Calculated properties

At the rVV10 level, 1T-Sc2CCl2 (P-3m1) shows a theoretical band-gap energy of 0.83 eV.

According to DFT-PBEsol, a free-standing 2D crystal of TiGe3S4Se4 has a theoretical band-gap energy of 0.00 eV.

According to PBE0@PBE, Cd2ZnS3 (C2) has a theoretical band-gap energy of 3.10 eV.

In the lab, bulk ZnGeN2 (orthorhombic, Pna21) shows a band gap of 3.3 eV. At the HSE06@PBE level, a (0 1 0) slab of orthorhombic ZnGeN2 (9.7 Å thick film) shows a theoretical band-gap energy of 2.79 eV.

According to HSE06@PBE, a (11-20) slab of AlBN2 (P3m1) (10.0 Å thick film) has a theoretical band-gap energy of 3.80 eV.

According to DFT (LDA), TiSnF8 (Cmmm) has a theoretical band-gap energy of 3.85 eV.

At the HSE06@PBE level, ordered Al0.125In0.5Ga0.375N (P-4) shows a theoretical band-gap energy of 1.44 eV.

In the lab, bulk ZrO2 (P21/c) shows a band gap of 5.5 eV. At the DFT (LDA) level, a (0 0 1) slab of monoclinic ZrO2 (5.3 Å thick film) (remark: doubtful: the cells may differ in a second way, such as a distortion that only some of them made, so their differences needn't come from the stated change) shows a theoretical band-gap energy of 3.74 eV.